Ba2LaRuSe6 (R-3) (at 1.5 GPa) was studied in GGA-PBE (remark: doubtful), where its largest spin moment on one atom equals 1.354 μB.
Ag2TaNbO6 (C2) was studied in GGA-PBEsol, where its hole mass (harmonic mean over directions) equals 1.433 m_e.
Pt6GeSi2 (P-6) was studied in GGA-PBEsol, where its density of states within about 0.2 eV of the Fermi level equals 0.203 states/eV per atom.
gallium(III) phosphate (I-4) was studied in r²SCAN, where its mean electron effective mass equals 0.55 electron masses.
Within PET-OMat-S (machine-learned potential), indium monobismuthide (Immm) is found to have a formation energy of 0.03 eV per atom.
BiF3 (Pnma) (-4.5% biaxial strain in the (001) plane) was studied in PET-OMAD-S (machine-learned potential), where its energy relative to the unstrained cell equals 21.46 meV/atom and its mean in-plane stress, positive in tension equals -5.287 GPa.
TbMn4Co3O12 (Im-3) was studied in PBE+U, where its lattice constant a equals 7.433 Å.
Within PET-OMat-S+D3(BJ) (machine-learned potential), WSeTe (P-3m1) (P-3m1 order with 25% unlike pairs) is found to have a volume of 22.2 Å³ per atom.
Within LDA, zinc-blende boron monophosphide (-1.5% biaxial strain in the (001) plane) is found to have a volume of 11.1 Å³ per atom. Experimentally, unstrained BP (F-43m) has a volume of 11.68 Å³/atom (diffraction).
Within r2SCAN+rVV10, GaB5N4P2 (Amm2) is found to have a theoretical band gap of 0.47 eV.
Within SCAN, CSi9 (R3m) (remark: doubtful: it includes the strain energy of another functional's geometry) is found to have a formation energy of 0.19 eV per atom.
Cd3Hg2Zn2Te7 (R3m) (+2.25% biaxial strain in the (0001) plane) was studied in Stillinger-Weber (force field), where its volume equals 33.0 Å³ per atom.
Within HSE, a free-standing 2D crystal of Zr3SSe5 is found to have a theoretical smallest direct gap of 1.429 eV.
Within GGA-PBEsol, K2CoI4 (P21/m) (+1.6% biaxial strain in the (001) plane) is found to have a largest spin moment on one atom of 2.229 μB, an energy relative to the unstrained cell of 0.726 meV/atom and a mean in-plane stress, positive in tension of 0.197 GPa.
Sn2Si3C5 (Cm) (-1.2% uniaxial strain along [010]) was studied in MACE-MPA-0 (machine-learned potential), where its volume equals 12.5 Å³ per atom.
Within r²SCAN, CuPt-ordered copper thiogallate is found to have a formation energy of -0.55 eV per atom.
Within LDA, BaSrZr2O6 (Pmm2) (-1.5% uniaxial strain along [001]) (remark: doubtful) is found to have a hole mass (harmonic mean over directions) of 1.232 m_e.
Within MACE-MPA-0 (machine-learned potential), Ti3Co3Ge2Si (P-62m) is found to have a volume of 13.5 Å³ per atom.
cubic tripotassium antimonide (Fm-3m) was studied in MACE-MPA-0 (machine-learned potential), where its volume equals 37.5 Å³ per atom. Measurements on K3Sb (Fm-3m) find a volume of 38.29 Å³/atom (diffraction).
Within GGA-PBE, In6PAs3Sb2 (P3m1) is found to have a volume of 31.0 Å³ per atom.
Fe3PtPd4Ni4 (Pmm2) was studied in EAM (force field), where its volume equals 12.7 Å³ per atom.
Within GGA-PBE, ordered SnHg2Se1.5Te1.5 (Cm) is found to have a density of states within about 0.4 eV of the Fermi level of 0.266 states/eV per atom.
Within SevenNet-0 (machine-learned potential), ordered Sn0.625Si0.375 (P1) (-0.8% biaxial strain in the (001) plane) is found to have a volume of 27.2 Å³ per atom.
Within GGA-PBEsol, Sr2SnTiO6 (P4/mmm) (at 3 GPa) is found to have a volume of 12.4 Å³ per atom.